First-principles data

* CdMgTiSe4 (#82): MACE-MPA-0 (machine-learned potential) (remark: without LO-TO splitting) highest phonon wavenumber at q = 0 (without LO–TO splitting) 296 cm^-1
* C28H18N2O2 (#14), at 6 GPa: rVV10 (remark: without LO-TO splitting) highest phonon wavenumber at q = 0 (without LO–TO splitting) 3378 cm^-1 [experiment: C28H18N2O2 (P21/c) at ambient pressure: highest zone-centre phonon 3376 cm⁻¹ (powder, infrared absorption in KBr)]
* AgAuZnSiTe4 (#82): PBEsol (remark: without LO-TO splitting) highest phonon wavenumber at q = 0 (without LO–TO splitting) 331 cm^-1
* Sc3Pt2In (P4/mmm): PET-OMat-S (machine-learned potential) (remark: without LO-TO splitting) highest phonon wavenumber at q = 0 (without LO–TO splitting) 260 cm^-1